At the DFT-HSE06 level, SiTe in Cmc21 shows a calculated band gap of 0.96 eV. In the lab, SiTe (amorphous) shows an optical gap of 1.24 eV (mobility edge to mobility edge transition, pump-probe reflectivity). According to phonons at Γ and the response to a field (r²SCAN), Cu2S in P43212 has a static permittivity, as AMSET was given it of 14.3 and a polar phonon's effective energy of 26 meV. According to r²SCANh, tetragonal MgHgZn$_2$S$_4$ in I-42m has a net magnetic moment of 0.00 μB/atom. According to DFT-r2SCAN, Sc12Ni6Bi in Im-3 has a width of the hyperbolic range of photon energy of 0.00 eV, a chroma C* of 4, a lightness L* of 78, a redness a* of -2, a yellowness b* of 4 and a least plasma energy over polarisations of 1.73 eV. According to r²SCAN+rVV10, the (010) face of orthorhombic Rb$_2$GeP$_2$ in Ibam has an ionization energy of 2.51 eV. According to isotropic Eliashberg theory in PBEsol, tetragonal ScTi$_2$Al$_5$ in I4/mmm has a superconducting temperature by isotropic Eliashberg theory of 0.0 K. According to r²SCAN+DMFT at 600 K with a fixed double counting, monoclinic MnFe$_5$Al$_6$ in C2/m (double counting: fixed, bands: r2scan, kelvin: 600) (remark: with mostly assumed scattering) has a paramagnet's power factor at 600 K by DMFT of 0.2 μW/(cm K²) and a paramagnet's electronic thermal conductivity at 600 K by DMFT of 21.2 W/(m K). At the anisotropic Eliashberg theory in PBEsol level, orthorhombic Mg$_2$TiIn$_4$ in Cmmm shows a superconducting temperature by anisotropic Eliashberg theory of 1.6 K. At the DFT-HSE06 level, enargite-type copper selenophosphate shows a calculated band gap of 1.09 eV. Measurements on it find a band gap of 1.4 eV (powder, 295 K, diffuse reflectance). According to DFT-HSE06, triclinic CrVMoO$_7$ in P-1 (remark: without scattering by spins) has a lattice thermal conductivity along a at 300 K by the Boltzmann equation in HSE06 of 4.33 W/(m K), a lattice thermal conductivity along b at 300 K by the Boltzmann equation in HSE06 of 2.94 W/(m K), a lattice thermal conductivity along c at 300 K by the Boltzmann equation in HSE06 of 3.38 W/(m K), a mean lattice thermal conductivity with one isotope of each element at 300 K by the Boltzmann equation in HSE06 of 3.56 W/(m K) and a lattice thermal conductivity in its best direction at 300 K by the Boltzmann equation in HSE06 of 4.44 W/(m K). At the DFT-r2SCAN level, tetragonal MgPd$_6$Cu$_2$ in P4$_2$/mnm shows a bulk modulus of 159 GPa. At the DFT-PBEsol level, tetragonal La$_5$As$_4$S in I4/m shows a resistivity at 300 K of a square wire 8 nm wide of 53.2 μΩ cm. According to r²SCAN, with independent particles, orthorhombic LiMg$_3$Ga in Cmcm has a film's extinction coefficient k at 365 nm of 3.75 and a film's refractive index n at 365 nm of 0.86. According to DFT-r2SCAN, tetragonal Nb$_4$O$_5$ in P4$_2$/nmc has a density of 7.02 g/cm³, an energy above competing phases of 14 meV/atom and a cohesive energy of 6.85 eV/atom. At the DFT-PBEsol level, NiAs-type nickel bismuthide shows a density of 11.79 g/cm³, an energy above competing phases of 4 meV/atom and a states at Fermi level of 0.65 per eV per atom. At the r²SCAN, quasi-harmonic to first order level, β-CdP2 in P43212 shows a thermal expansion along c at 300 K by r2SCAN of 5.8 10⁻⁶/K. According to r²SCAN+rVV10, the (010) face of triclinic HgC$_4$F$_6$ in P-1 has a surface energy of 0.14 J/m2. According to AMSET without the carriers' screening of phonons (r²SCAN's bands fitted to HSE06's, with spin-orbit coupling), orthorhombic Ba$_2$BiInS$_5$ in Cmc2$_1$ has a mobility of electrons at 900 K by AMSET of 2 cm²/(V s), a peak power factor with electrons at 900 K by AMSET of 4.2 μW/(cm K²), a Seebeck coefficient with 10¹⁹ electrons per cm³ at 900 K by AMSET of -480 μV/K, a peak figure of merit with electrons at 900 K for an assumed lattice of 0.32, a mobility of electrons at 900 K by AMSET along the second-best axis of 1 cm²/(V s) and a rate at which polar phonons scatter electrons in the pure crystal at 900 K of 654.4 per ps. According to DFT-r2SCAN, the (001) face of monoclinic RbBiSiS$_4$ in P2$_1$/c has an ionization energy of 4.26 eV. At the DFT-r2SCAN level, the (10-12) surface of Lu2Pd3Ga in P-3m1 shows a surface energy of 1.09 J/m2. According to DFT-r2SCAN, V4W3Al in Pmmm has a volume of 14.4 Å³/atom. At the DFT-r2SCAN level, trigonal HfTa$_3$C$_2$ in P-3m1 shows a ratio of the second-greatest to the greatest of the three principal plasma energies of 0.82, a share of sunlight that a flat surface absorbs of 49 %, a transmittance of daylight through a film 200 nm thick of 0.00 %, a plasmonic quality −ε1/ε2 at 555 nm of 0.00, a reflectance at 555 nm of 47 % and a contrast of the reflectance between polarisations at 555 nm of 7 points. At the DFT-r2SCAN level, orthorhombic Gd$_2$ZrO$_5$ in Pnma (remark: the magnetic order is undecided) shows a largest atomic moment of 6.88 μB, a magnetisation of 0.00 T and a lead of parallel spins over the best other order of -2 meV per magnetic atom. According to r²SCAN+rVV10, the (10-13) face of trigonal In$_2$TeS in P3m1 (remark: perhaps lowered by a distortion) has a surface energy of 0.23 J/m2.